CaZn₂Sb₂ (calcium zinc antimonide) (Amm2, orthorhombic), P_Sb defect (8-fold site), 1 in every 12 substituted by HSE06 => density of states within about 0.4 eV of the Fermi level 0.055 states/eV per atom
Zr₂S (zirconium sulfide) (P3̄m1, trigonal), (112̄0) surface, 3.5 Å thick film by PBEsol => surface energy 1.8 J/m²
ScCrO₄ (scandium chromium oxide) (Cmcm, orthorhombic), Mo_Cr defect, 1 in every 6 substituted by HSE06 => net spin moment of the cell 6 μB, largest spin moment on one atom 1.466 μB
SrZn₂Al₂ intermetallic (I4/mmm, tetragonal), (100) surface, 4.2 Å thick film by PBEsol (remark: doubtful) => density of states within about 0.2 eV of the Fermi level 0.759 states/eV per atom
LaRh₂Zn₃ intermetallic (P6/mmm, hexagonal) by HSEsol => density of states within about 0.4 eV of the Fermi level 0.384 states/eV per atom
CoGa2Al6 (Immm), (001) surface, 18.7 Å film by HSE06 => density of states within about 0.2 eV of the Fermi level 0.288 states/eV per atom
bixbyite Y₂O₃, vanadium at the yttrium position (site 1 of 2), 1 in every 16 substituted by LAK (remark: doubtful: it includes the strain energy of another functional's geometry) => substitution energy 4.0 eV
Cr₄AuGaC₂ (chromium gold gallium carbide) (P6̄m2, hexagonal), neutral V_C defect, pure-element reservoirs, 32-atom supercell by r²SCAN => formation energy 0.6 eV
Co₈BC₃ (C2/m, monoclinic) by r²SCAN => mean distance from C to its 6 nearest neighbours 1.890 Å, mean distance from B to its 6 nearest neighbours 1.945 Å
Mg₃AuN (magnesium gold nitride) (Pm3̄m, cubic), neutral V_N defect, periodic cell with 40 atoms by r²SCAN => mean outward shift of the defect site's first shell of neighbours 0.051 Å, largest shift of a host atom 0.091 Å
Mg₂CdS₂Se (Cmc2₁, orthorhombic), Sb_Mg defect, 1 in every 12 substituted by r²SCAN => net spin moment of the cell 1 μB, largest spin moment on one atom 0.343 μB
Sr₂Pt₃PdAl₄ intermetallic (P4̄m2, tetragonal) by rMGGAC => density of states within about 0.4 eV of the Fermi level 0.465 states/eV per atom
Co3Ag (Pmmn) by LDA => net magnetic moment 1.2 μB per atom
ScNbB₃ (scandium niobium boride) (Cmcm, orthorhombic) by PBEsol => bulk modulus 235 GPa
InAlAs₂ (indium aluminum arsenide) (P3m1, trigonal), (112̄0) surface, 12.4 Å thick film by LDA => ionization potential 5.2 eV
Mg8Rh2Au (P-1) by r²SCAN => lattice constant a 4.436 Å, lattice constant b 6.697 Å, lattice constant c 7.570 Å
ScCoAl5 (P4/mmm), neutral Al-on-Sc antisite, 28-atom cell, from the pure elements by r²SCAN => formation energy 3.1 eV
In5S8 (I-4m2), neutral S interstitial, 26-atom cell by r²SCAN => largest shift of a host atom 0.419 Å
SrAgVTe₃ (strontium silver vanadium telluride) (P2₁/m, monoclinic), (010) surface, 8.4 Å thick film by HSE06 => net magnetic moment 0.3 μB per atom
L12 NbRu₃ by r2SCAN+D3(BJ) => density of states within about 0.4 eV of the Fermi level 1.039 states/eV per atom
ScNi₂Sb (scandium nickel antimonide) (P6₃/mmc, hexagonal), (101̄0) surface, 3.6 Å thick film by r2SCAN+rVV10 => surface energy 2.2 J/m²
Sc4PtAu2Zn (R-3m) by PBEsol => bulk modulus 114 GPa
Ca₂Cu₃AlGe₄ (calcium copper aluminum germanide) (P4̄m2, tetragonal), neutral Ge_Cu defect (8-fold site), periodic cell with 30 atoms by optPBE-vdW => density of states within about 0.4 eV of the Fermi level 0.249 states/eV per atom
MoIr intermetallic (P4/mmm, tetragonal) by r2SCAN+D3(BJ)-ATM => volume 15 Å³ per atom [measured: MoIr (Pmma): volume = 14.64 Å³/atom (diffraction)]
BaBi₂Al₂O₇ (barium bismuth aluminum oxide) (R32, rhombohedral), Cd_Al defect, 25% Cd doping by LMBJ => net spin moment of the cell 1 μB, largest spin moment on one atom 0.434 μB
Hf2TiPd4As4 (P1), neutral Pd-on-Hf antisite (15-fold site), 33-atom cell by r²SCAN => calculated gap between filled and empty levels 0.000 eV
LaRuPd₂Al₄ intermetallic (R3̄m, rhombohedral), neutral Al_Ru defect, periodic cell with 32 atoms by r²SCAN => mean outward shift of the defect site's first shell of neighbours 0.101 Å, largest shift of a host atom 0.122 Å
Mo₃S₅Te, Se_S defect (site 3 of 5) in a sheet, 1 in every 15 substituted by PBEsol (remark: doubtful) => ionization potential 5.3 eV
CsVSe₂ (cesium vanadium selenide) (C2/c, monoclinic), (001) surface, 5.3 Å thick film by HSE06 => net magnetic moment 0.5 μB per atom
Ga₂PSb, (010)-cut slab, t_film ≈ 7 Å, surface ∥ parent {11-20}_hex, Al replacing the outermost Ga by MGGAC (remark: doubtful) => density of states within about 0.2 eV of the Fermi level 0.431 states/eV per atom
BaSn2Te3 (C2/c) by PET-OMat-S (machine-learned potential) => volume 38 Å³ per atom
Mg₂YNi intermetallic, (001)-cut slab, around 12 Å in thickness, indices relative to the ordered structure's axes by LDA => density of states within about 0.2 eV of the Fermi level 0.578 states/eV per atom